First-principles data

orthorhombic ordered Ga0.5Al0.5P0.5Sb0.5 in No. 25 by PET-OMat-S (machine-learned potential) (remark: without LO-TO splitting) -> highest Γ-point phonon frequency 381 cm-1
trigonal ordered Cd0.25Hg0.25Zn0.5Se in No. 156 by GGA-PBEsol (remark: without LO-TO splitting) -> highest Γ-point phonon frequency 224 cm-1
TaMo5N6 in Cm by PET-OMat-S (machine-learned potential) (remark: without LO-TO splitting) -> highest Γ-point phonon frequency 598 cm-1
rhombohedral Al4NiRu in No. 166 by GGA-PBEsol (remark: without LO-TO splitting) -> highest Γ-point phonon frequency 320 cm-1
orthorhombic H2Mg2SiO5 in No. 44 by MACE-MPA-0 (machine-learned potential) (remark: without LO-TO splitting) -> highest Γ-point phonon frequency 3595 cm-1
ScGa2AlN4 in P3m1, at 16 GPa by GGA-PBE (remark: without LO-TO splitting) -> highest Γ-point phonon frequency 815 cm-1
half-Heusler BiNiMg, at 3 GPa by r²SCAN (remark: without LO-TO splitting) -> highest Γ-point phonon frequency 243 cm-1
hexagonal MoSnS4 in No. 187, +2% biaxial strain in the (0001) plane by PBE+D3(BJ) (remark: without LO-TO splitting) -> highest Γ-point phonon frequency 411 cm-1
cubic trisodium arsenide in No. 225, -1.5% uniaxial strain along [110] by SevenNet-0+D3(BJ) (machine-learned potential) (remark: without LO-TO splitting) -> highest Γ-point phonon frequency 190 cm-1
BiScSe2Te, free-standing 2D crystal by SevenNet-0 (machine-learned potential) (remark: without LO-TO splitting) -> highest Γ-point phonon frequency 222 cm-1
monoclinic In6Ag3Cu2Co in No. 10 by PET-OMat-S (machine-learned potential) (remark: without LO-TO splitting) -> highest Γ-point phonon frequency 210 cm-1
rhombohedral AlInCdO4 in No. 160, -1.5% uniaxial strain along [0001] by MACE-MPA-0 (machine-learned potential) (remark: without LO-TO splitting) -> highest Γ-point phonon frequency 660 cm-1
trigonal Hf2GeO6 in No. 164 by GGA-PBEsol (remark: without LO-TO splitting) -> highest Γ-point phonon frequency 591 cm-1
potassium bromide, free-standing 2D crystal by GGA-PBEsol (remark: without LO-TO splitting) -> highest Γ-point phonon frequency 129 cm-1
Al2TeSe in R3m by PBE+D3(BJ) (remark: without LO-TO splitting) -> highest Γ-point phonon frequency 446 cm-1
trigonal ordered CdSe0.5Te0.5 in No. 156, +0.8% biaxial strain in the (0001) plane by bond-order (force field) (remark: without LO-TO splitting) -> highest Γ-point phonon frequency 213 cm-1
rock-salt calcium monoselenide in No. 225, +2.4% uniaxial strain along [111], other dimensions held by GGA-PBEsol (remark: without LO-TO splitting) -> highest Γ-point phonon frequency 174 cm-1 [measured: unstrained CaSe (Fm-3m): highest zone-centre phonon 168 cm⁻¹ (single crystal, infrared reflection)]
BaSbBr in Fmmm by SevenNet-0 (machine-learned potential) (remark: without LO-TO splitting) -> highest Γ-point phonon frequency 192 cm-1
trigonal Nb3ReS4Se4 in No. 156 by GFN1-xTB (tight binding) (remark: without LO-TO splitting) -> highest Γ-point phonon frequency 337 cm-1
gallium(III) iodide, free-standing 2D crystal, on the lattice of InI3 by PET-OMAD-S (machine-learned potential) (remark: without LO-TO splitting) -> highest Γ-point phonon frequency 195 cm-1
ScGaN2 in P4/mmm, on the lattice of ScAlN2 by PET-OMAD-S (machine-learned potential) (remark: without LO-TO splitting) -> highest Γ-point phonon frequency 593 cm-1
cubic AlAuEr in No. 216 by MACE-MPA-0 (machine-learned potential) (remark: without LO-TO splitting) -> highest Γ-point phonon frequency 198 cm-1
rhombohedral ordered In0.4Al0.6P0.4As0.6 in No. 160, at 8 GPa by GFN1-xTB (tight binding) (remark: without LO-TO splitting) -> highest Γ-point phonon frequency 488 cm-1
orthorhombic ordered InP0.25As0.75 in No. 35, +1.2% biaxial strain in the (100) plane by PET-OMAD-S+D3(BJ) (machine-learned potential) (remark: without LO-TO splitting) -> highest Γ-point phonon frequency 314 cm-1
orthorhombic indium monochloride in No. 63 by GGA-PBEsol (remark: without LO-TO splitting) -> highest Γ-point phonon frequency 132 cm-1
Sn2SSe in P4/mmm, +0.8% uniaxial strain along [100] by GGA-PBE (remark: without LO-TO splitting) -> highest Γ-point phonon frequency 92 cm-1
GaAlSb2 in P-4m2 by LDA (remark: without LO-TO splitting) -> highest Γ-point phonon frequency 334 cm-1
alpha-lithium metaaluminate, -1% biaxial strain in the (0001) plane by GGA-PBEsol (remark: without LO-TO splitting) -> highest Γ-point phonon frequency 727 cm-1
GeSe2 in I-42d, +4.5% uniaxial strain along [001] by PET-OMat-S (machine-learned potential) (remark: without LO-TO splitting) -> highest Γ-point phonon frequency 277 cm-1
cubic zinc telluride in No. 216, +2.4% biaxial strain in the (001) plane by PBE+D3(BJ) (remark: without LO-TO splitting) -> highest Γ-point phonon frequency 192 cm-1 [measured: unstrained ZnTe (F-43m): highest zone-centre phonon 176.8 cm⁻¹ (inelastic neutron scattering at room temperature)]
AgGaO2 in P3m1 by GGA-PBE (remark: without LO-TO splitting) -> highest Γ-point phonon frequency 696 cm-1 [measured: AgGaO2 (3-layer polytype, R-3m): highest zone-centre phonon 674 cm⁻¹ (powder, Raman)]
molybdenum(IV) selenide, free-standing 2D crystal, -1.5% biaxial strain in its plane by Stillinger-Weber (force field) (remark: without LO-TO splitting) -> highest Γ-point phonon frequency 402 cm-1